* Ge2Sn5C (Pm): DFT-PBE average volume per atom 27.9 A^3/atom
* monoclinic MoS₄Te₄W₃ (Pm, #6): r2SCAN+D3(BJ) average volume per atom 22.3 A^3/atom
* trigonal Al₂C₂Nb₃Ti (P3m1, #156): PET-MAD-S 1.6 (machine-learned potential) average volume per atom 14.3 A^3/atom
* wurtzite AlP (P6₃mc, #186): WC average volume per atom 20.5 A^3/atom
* tetragonal Al₂Nb (I4/mmm, #139), at 6 GPa: DFT (r2SCAN) average volume per atom 15.6 A^3/atom
* Co2NiSi6 (I4/mmm): DFT (r2SCAN) average volume per atom 12.6 A^3/atom
* trigonal CGeSn₂ (P3m1, #156): DFT (LDA) average volume per atom 21.1 A^3/atom
* orthorhombic CoIrRuSi₆ (Imm2, #44): PET-OMat-S (machine-learned potential) average volume per atom 14.3 A^3/atom
* hexagonal GePd₄Si (P6̄m2, #187), at 3 GPa: DFT-PBEsol average volume per atom 14.0 A^3/atom
* monoclinic AgCuO₂ (C2/m, #12), -2% biaxial strain in the (001) plane: PET-OMAD-S (machine-learned potential) average volume per atom 11.7 A^3/atom; vs measured: unstrained AgCuO2 (R-3m): volume = 12.39 Å³/atom (diffraction)
* tetragonal Al₃Pd₃Sc₂ (P4̄m2, #115), +2.25% biaxial strain in the (001) plane: DFT (r2SCAN) average volume per atom 16.7 A^3/atom
* rhombohedral FeLaO₃ (R3̄c, #167), spins ferromagnetic: DFT-PBEsol average volume per atom 11.2 A^3/atom; vs measured: FeLaO3 (Pnma): volume = 12.11 Å³/atom (diffraction)
* hexagonal MoS₂TaTe₂ (P6̄m2, #187), +1.6% uniaxial strain along [0001]: rev-vdW-DF2 average volume per atom 21.8 A^3/atom
* Pb3HfTi2O9 (Cmmm), at 8 GPa: BLYP average volume per atom 13.0 A^3/atom
* rhombohedral Bi₂O₆PbZn (R3, #146): DFT-PBE average volume per atom 15.1 A^3/atom
* monoclinic MoO₅Re (Cc, #9), -2% biaxial strain in the (100) plane: DFT-PBE average volume per atom 11.5 A^3/atom
* tetragonal AlIn₂N₃ (I4̄m2, #119): MACE-MPA-0 (machine-learned potential) average volume per atom 14.0 A^3/atom
* tetragonal MoO₆W (P4/mmm, #123), at 4 GPa: DFT (r2SCAN) average volume per atom 13.5 A^3/atom
* hexagonal La₂O₃ (P3̄m1, #164), -2.4% biaxial strain in the (0001) plane: DFT-PBE average volume per atom 16.5 A^3/atom; vs measured: unstrained La2O3 (Ia-3): volume = 18.62 Å³/atom (diffraction)
* trigonal AgB₂C₂Li (P3̄m1, #164): PET-OMat-S (machine-learned potential) average volume per atom 8.9 A^3/atom
* ZrTiO4 (P2/c): DFT (r2SCAN) average volume per atom 12.9 A^3/atom
* monoclinic Ga₂InN₁₂Sc₈Y (C2/m, #12): DFT-PBEsol average volume per atom 11.3 A^3/atom
* tetragonal InLiO₂ (I4₁/amd, #141), +1.5% biaxial strain in the (001) plane: r2SCAN+rVV10 average volume per atom 10.9 A^3/atom
* InPS4 (I-4), at 4 GPa: DFT-PBE average volume per atom 22.3 A^3/atom; vs measured: InPS4 (I-4) at ambient pressure: volume = 23.87 Å³/atom (diffraction)